Calculated properties

DFT-r2SCAN predicts that tin carbide (space group P3m1, #156) (biaxially strained by +0.8% in the (0001) plane) has a cell length a of 3.596 Å, a c-axis lattice parameter of 29.07 Å, a mass density of 6.667 g/cm³, a mean nearest-neighbor separation of 2.191 Å, a shortest Sn–X distance (X in the first shell) of 2.188 Å and a maximum first-shell Sn–neighbour separation r_max of 2.197 Å.
r2SCAN+rVV10 gives hafnium ditelluride (space group P6₃mc, #186) (biaxially strained by +1% in the (0001) plane) a cell length a of 4.011 Å, a c-axis lattice parameter of 13.68 Å, a mass density of 7.556 g/cm³, a mean nearest-neighbor separation of 2.890 Å, a shortest Hf–X distance (X in the first shell) of 2.888 Å and a maximum first-shell Hf–neighbour separation r_max of 2.893 Å.
DFT-r2SCAN gives RbMgRhCl6 (space group P312) a cell length a of 6.281 Å, a c-axis lattice parameter of 7.451 Å, a mass density of 2.775 g/cm³ and a mean nearest-neighbor separation of 2.475 Å.
DFT-r2SCAN gives CaYNi2As2 (space group P-3m1) a cell length a of 4.009 Å, a c-axis lattice parameter of 8.065 Å, a mass density of 5.861 g/cm³ and a mean nearest-neighbor separation of 2.560 Å.
DFT-r2SCAN gives HfNb₃ (space group P4/mmm, #123) a cell length a of 4.754 Å, a c-axis lattice parameter of 3.346 Å, a mass density of 10.04 g/cm³ and a mean nearest-neighbor separation of 2.907 Å.
DFT-r2SCAN gives La₃Te₂S (space group P-3m1, #164) (at 6 GPa) a cell length a of 4.284 Å, a c-axis lattice parameter of 10.87 Å, a mass density of 6.765 g/cm³, a mean nearest-neighbor separation of 3.023 Å, a shortest Te–X distance (X in the first shell) of 3.148 Å and a maximum first-shell Te–neighbour separation r_max of 3.167 Å.
DFT-r2SCAN gives CdSnS2 (space group C2/m) a cell length a of 13.17 Å, a unit-cell parameter b of 3.992 Å, a c-axis lattice parameter of 6.929 Å, a mass density of 5.461 g/cm³, a mean nearest-neighbor separation of 2.768 Å and an interaxial angle β in the conventional cell of 99.71 °.
Experiment gives Ba2V3O9 (P21) a = 8.117, b = 5.97, c = 9.29 Å (single crystal, single-crystal diffraction, on the paper's own axes). DFT-r2SCAN predicts that Ba2V3O9 (space group P21) (+2.25% uniaxial strain along [001]) has a cell length a of 8.411 Å, a unit-cell parameter b of 5.826 Å, a c-axis lattice parameter of 9.563 Å, a mass density of 4.483 g/cm³, a mean nearest-neighbor separation of 1.838 Å and a shortest V–X distance (X in the first shell) of 1.652 Å.
DFT-r2SCAN predicts that Sn2GeSi (space group P3m1) (+1.5% biaxial strain in the (11-20) plane) has a cell length a of 4.282 Å, a c-axis lattice parameter of 7.267 Å, a mass density of 4.930 g/cm³, a mean nearest-neighbor separation of 2.603 Å, a shortest Sn–X distance (X in the first shell) of 2.627 Å and a maximum first-shell Sn–neighbour separation r_max of 2.752 Å.
DFT-HSE06 gives strontium zinc oxide (space group R-3m, #166) (at 3 GPa) a cell length a of 3.739 Å, a c-axis lattice parameter of 17.89 Å, a mass density of 4.255 g/cm³, a mean nearest-neighbor separation of 1.926 Å, a shortest Zn–X distance (X in the first shell) of 1.737 Å and a maximum first-shell Zn–neighbour separation r_max of 1.737 Å.
DFT-r2SCAN gives HfZrCuIn (space group I4/mmm, #139) (at 15 GPa) a cell length a of 4.222 Å, a c-axis lattice parameter of 15.50 Å, a mass density of 10.77 g/cm³, a mean nearest-neighbor separation of 2.791 Å and an average distance from the Cu site to its 12 nearest neighbors of 2.814 Å.
DFT-r2SCAN predicts that Hg₃In₃As₂PSe₃ (space group Cm, #8) (biaxially strained by +1.5% in the (010) plane) has a cell length a of 7.567 Å, a unit-cell parameter b of 12.75 Å, a c-axis lattice parameter of 7.629 Å, a mass density of 6.522 g/cm³, a mean nearest-neighbor separation of 2.587 Å and a shortest P–X distance (X in the first shell) of 2.500 Å.
r2SCAN+D3(BJ) gives WMoS₄ (space group P-6m2, #187) a cell length a of 3.168 Å, a c-axis lattice parameter of 12.38 Å, a mass density of 6.298 g/cm³ and a mean nearest-neighbor separation of 2.402 Å.
DFT-r2SCAN predicts that Ti₃MoAl₂ (space group P-3m1, #164) has a cell length a of 4.476 Å, a c-axis lattice parameter of 5.511 Å, a mass density of 5.097 g/cm³ and a mean nearest-neighbor separation of 2.690 Å.
Measurements on unstrained Ti (hcp, P63/mmc) find a = 2.95, c = 4.67 Å. Measurements on unstrained Ti (α, hexagonal, P63/mmc) find a density of 4.5 g/cm³. DFT-PBEsol gives alpha-titanium (-2% axial strain in the [0001] direction) a cell length a of 2.920 Å, a c-axis lattice parameter of 4.494 Å, a mass density of 4.789 g/cm³, a mean nearest-neighbor separation of 2.809 Å, a shortest Ti–X distance (X in the first shell) of 2.809 Å and a maximum first-shell Ti–neighbour separation r_max of 2.920 Å.
DFT-HSE06 predicts that AlGa₃S₆ (space group P1, #1) has a cell length a of 6.503 Å, a unit-cell parameter b of 6.534 Å, a c-axis lattice parameter of 7.059 Å, a mass density of 3.197 g/cm³ and a mean nearest-neighbor separation of 2.239 Å.
DFT-r2SCAN gives Pb4SeTe3 (space group P4/mmm) a cell length a of 4.564 Å, a c-axis lattice parameter of 12.91 Å, a mass density of 7.969 g/cm³ and a mean nearest-neighbor separation of 3.181 Å.
In the lab, CdTe (F-43m) shows a = 6.482 Å and a density of 6 g/cm³ (300 K). DFT-r2SCAN predicts that zinc-blende CdTe (space group F-43m) has a cell length a of 6.558 Å, a mass density of 5.654 g/cm³, a mean nearest-neighbor separation of 2.839 Å and an average bond length from Cd to its 4 closest atoms of 2.839 Å.
DFT-PBEsol gives B₃N₂P (space group Imm2, #44) (biaxially strained by +3.6% in the (100) plane) a cell length a of 2.748 Å, a unit-cell parameter b of 8.699 Å, a c-axis lattice parameter of 4.082 Å, a mass density of 3.111 g/cm³, a mean nearest-neighbor separation of 1.692 Å and a shortest P–X distance (X in the first shell) of 1.870 Å.
DFT-r2SCAN predicts that Ag3RbS2 (space group P-4m2) (at 0.5 GPa) has a cell length a of 4.664 Å, a c-axis lattice parameter of 6.464 Å, a mass density of 5.590 g/cm³, a mean nearest-neighbor separation of 2.793 Å and an average distance from the Ag site to its 4 nearest neighbors of 2.793 Å.
r2SCAN+D3(BJ) predicts that SbSeCl (space group C2/m, #12) has a cell length a of 12.43 Å, a unit-cell parameter b of 3.949 Å, a c-axis lattice parameter of 8.419 Å, a mass density of 4.754 g/cm³, a mean nearest-neighbor separation of 2.689 Å and an interaxial angle β in the conventional cell of 127.0 °.
Experimentally, BaZnTe2O7 (Ama2) has a = 5.55, b = 15.316, c = 7.31 Å (296 K, diffraction, on the paper's own axes). DFT-r2SCAN predicts that BaZnTe2O7 (space group Ama2) (at 2.5 GPa) has a cell length a of 5.539 Å, a unit-cell parameter b of 15.10 Å, a c-axis lattice parameter of 7.279 Å, a mass density of 6.217 g/cm³, a mean nearest-neighbor separation of 1.985 Å and a shortest Ba–X distance (X in the first shell) of 2.767 Å.
DFT-r2SCAN predicts that Ba₂Sb₂O₇ (space group Imma, #74) has a cell length a of 7.689 Å, a unit-cell parameter b of 10.62 Å, a c-axis lattice parameter of 7.989 Å, a mass density of 6.417 g/cm³, a mean nearest-neighbor separation of 2.082 Å and an average bond length from Sb to its 6 closest atoms of 2.018 Å.
DFT-r2SCAN predicts that Fe₃MnB₂ (space group Fmm2, #42) has a cell length a of 4.257 Å, a unit-cell parameter b of 7.236 Å, a c-axis lattice parameter of 7.276 Å, a mass density of 7.234 g/cm³, a mean nearest-neighbor separation of 2.167 Å and an average bond length from Mn to its 15 closest atoms of 2.520 Å.
DFT-HSE06 predicts that Bi₂Si₂O₇ (space group C2/m, #12) has a cell length a of 7.068 Å, a unit-cell parameter b of 9.350 Å, a c-axis lattice parameter of 4.712 Å, a mass density of 6.353 g/cm³, a mean nearest-neighbor separation of 1.748 Å and an interaxial angle β in the conventional cell of 100.3 °.
DFT-r2SCAN predicts that Sc₂NiAs (space group Amm2, #38) (biaxially strained by -2% in the (001) plane) has a cell length a of 3.759 Å, a unit-cell parameter b of 3.631 Å, a c-axis lattice parameter of 10.08 Å, a mass density of 5.395 g/cm³, a mean nearest-neighbor separation of 2.582 Å and a shortest Sc–X distance (X in the first shell) of 2.673 Å.
DFT-r2SCAN predicts that KNa₂AsO₄ (space group I-42m, #121) has a cell length a of 5.728 Å, a c-axis lattice parameter of 7.251 Å, a mass density of 3.126 g/cm³ and a mean nearest-neighbor separation of 1.988 Å.
DFT-r2SCAN gives Nb₅Ru (space group Cmmm, #65) a cell length a of 4.603 Å, a unit-cell parameter b of 13.80 Å, a c-axis lattice parameter of 3.236 Å, a mass density of 9.136 g/cm³ and a mean nearest-neighbor separation of 2.779 Å.
Experiment gives KTaO3 (Pm-3m) a = 3.98 Å (cubic) and a density of 7.022 g/cm³ (cubic perovskite, calculated from crystal structure). DFT-HSE06 gives potassium tantalate (space group Pm-3m, #221) a cell length a of 3.986 Å, a mass density of 7.027 g/cm³ and a mean nearest-neighbor separation of 2.158 Å.
DFT-r2SCAN predicts that Si₃C (space group P3m1, #156) (at 15 GPa) (remark: doubtful) has a cell length a of 3.203 Å, a c-axis lattice parameter of 5.861 Å and a volumetric strain of -11.53 %.
Experimentally, unstrained Cu2HgSnS4 (tetragonal, I-42m) has a density of 5.66 g/cm³ (X-ray density). Experimentally, unstrained Cu2HgSnS4 (I-42m) has a = 5.57 Å. DFT-r2SCAN predicts that Cu₂HgSnS₄ (space group I-42m, #121) (biaxially strained by -0.75% in the (001) plane) has a cell length a of 5.546 Å, a c-axis lattice parameter of 11.04 Å, a mass density of 5.620 g/cm³, a mean nearest-neighbor separation of 2.353 Å, a shortest S–X distance (X in the first shell) of 2.302 Å and a maximum first-shell S–neighbour separation r_max of 2.564 Å.
Experimentally, RuB2 (Pmmn) has a = 2.865 Å (neutron powder diffraction, on the paper's own axes). Experimentally, unstrained RuB2 (Pmmn) has a density of 7.567 g/cm³ (X-ray). DFT-r2SCAN predicts that ruthenium diboride (space group Pmmn, #59) (biaxially strained by +1% in the (010) plane) has a cell length a of 2.896 Å, a unit-cell parameter b of 4.615 Å, a c-axis lattice parameter of 4.079 Å, a mass density of 7.474 g/cm³, a mean nearest-neighbor separation of 1.934 Å and a shortest Ru–X distance (X in the first shell) of 2.168 Å.